Computed values

Crystal, Space group, System, expt., Theory, Remark, Result
CdSnCl6, #148, -, -, GGA-PBEsol, -, C33 54.52 GPa; C44 17.84 GPa; 50th-percentile optical transition energy 7.298 eV; polycrystalline Poisson's ratio ν (Hill average) 0.262; longitudinal wave speed cL in a polycrystal 3.458 km/s; transverse wave speed cT in a polycrystalline solid 1.963 km/s
NbIr3Ga2, P4/mmm, at 5 GPa, -, HSE, -, density of electronic states g(E) within roughly 0.2 eV on either side of the Fermi level 0.219 states/eV per atom; C13 216.5 GPa; C33 435.5 GPa; C44 145.0 GPa
Ba2IrCuO6, #87, -, -, r²SCAN, doubtful, magnetic moment 0.28 μB/atom
Cu8Ge, #139, -, -, r²SCAN, -, enthalpy of formation 0.00 eV per atom
antiperovskite Y3TlC, -, -, -, PET-OMat-S (machine-learned potential), -, V/N 23.8 Å^3/atom
In3GaTe2S2, #22, at p = 6 GPa, -, HSE, -, calculated E_gap 0.00 eV
CdHg2ZnTe4, #82, +0.8% biaxial strain parallel to (001), -, SevenNet-l3i5 (machine-learned potential), -, V/N 35.0 Å^3/atom
Si2H4O2SSe, #7, at p = 3 GPa, -, GLLB-SC, -, harmonic average of the effective mass of holes over crystal directions 2.356 m_0
orthorhombic SiSe2, #72, "(001) biaxial strain, ε∥ = +3%, ε⊥ = 0", "unstrained SiSe2 (bulk chain structure of edge-sharing tetrahedra, Ibam): highest zone-centre phonon = 515 cm⁻¹ (Raman)", rev-vdW-DF2, without LO-TO splitting, highest-frequency Γ mode without LO–TO splitting 486 cm-1
SrFeBi2O6, #146, -, -, PET-OMat-S (machine-learned potential), -, B0 107 GPa
MnAl2SnO6, #146, -, -, r²SCAN, -, enthalpy of formation -2.54 eV per atom
Y4SiPTeSe, #74, "100% unlike-species pairs, C2/m ordering", -, GGA-PBEsol, -, B0 77 GPa
Ti2MoCN2, #107, at p = 8 GPa, -, r²SCAN, -, density of electronic states g(E) within roughly 0.4 eV on either side of the Fermi level 0.411 states/eV per atom
β-O, R-3m, -, -, PBEsol+D3, -, magnetic moment 1.00 μB/atom
1T-ZrTe2, #164, -, -, DFT-LDA, -, density of electronic states g(E) within roughly 0.2 eV on either side of the Fermi level 0.331 states/eV per atom; Fermi velocity averaged over the Fermi surface 4.372 10⁵ m/s
Ta5WCo4, #123, at p = 3 GPa, -, r²SCAN+rVV10, -, V/N 14.3 Å^3/atom
Ni7Pb, #187, -, -, PBEsol+SOC, -, density of electronic states g(E) within roughly 0.2 eV on either side of the Fermi level 1.603 states/eV per atom; maximum site-projected spin moment 0.575 μB; maximum absolute site-resolved orbital moment m_orb 0.073 μB
TiCo4Pt, F-43m, -, -, SevenNet-l3i5 (machine-learned potential), without LO-TO splitting, highest-frequency Γ mode without LO–TO splitting 362 cm-1
C28H30O2S2, #2, -, -, r²SCAN+D3(BJ), -, harmonic average of the effective mass of holes over crystal directions 2.204 m_0
PbGe2Cl6, #12, uniaxial strain ∥ [100]: -2%, -, r²SCAN+rVV10, -, maximum first-shell bond length around germanium 2.367 Å
Pb2HfSnO6, #123, -, -, rSCAN, -, conduction-band effective mass 0.30 m_0
ordered Ta0.5Nb0.5W3, #123, -, -, BEEF-vdW, -, density of electronic states g(E) within roughly 0.4 eV on either side of the Fermi level 0.413 states/eV per atom
Fe2NiB, #82, "+1% strain along the [001] axis, no transverse cell relaxation", -, r²SCAN, -, average nearest-neighbor distance 2.133 Å; shortest B–X distance (X in the first shell) 2.118 Å; maximum first-shell bond length around boron 2.242 Å
Cu2In4AsPSe4, #21, -, -, TASK, -, conduction-band effective mass 0.06 m_0
Ti8Rh, #139, -, -, MACE-MPA-0 (machine-learned potential), -, lowest Γ-point phonon frequency excluding acoustic modes (imaginary reported as negative) -84.17 cm-1
YCrNi6, #123, -, -, GGA-PBEsol, -, lowest Γ-point phonon frequency excluding acoustic modes (imaginary reported as negative) 102.6 cm-1
HfTa4W5, P4/mmm, +3.6% shear strain between [100] and [001], -, r²SCAN, -, average nearest-neighbor distance 2.764 Å; shortest W–X distance (X in the first shell) 2.738 Å; maximum first-shell bond length around tungsten 3.505 Å
La3NbO7, #63, "+2.4% strain along the [010] axis, no transverse cell relaxation", unstrained La3NbO7 (phase not stated): band gap = 3.9 eV (powder), r²SCAN, -, calculated E_gap 3.39 eV
PbCdTe2, #156, -, -, MACE-MPA-0 (machine-learned potential), -, lowest Γ-point phonon frequency excluding acoustic modes (imaginary reported as negative) 17.94 cm-1
C8H6O2, #14, -, -, HSE06+D3(BJ), -, calculated direct band gap 3.776 eV; polycrystalline Poisson's ratio ν (Hill average) 0.276
ScRhGe, #189, "+1.6% strain along the [11-20] axis, no transverse cell relaxation", -, SevenNet-l3i5 (machine-learned potential), -, E_strain 2.625 meV atom⁻¹; uniaxial stress (tension positive) 3.080 GPa
RuMn2Al3, #123, -, -, SevenNet-0 (machine-learned potential), -, enthalpy of formation -0.45 eV per atom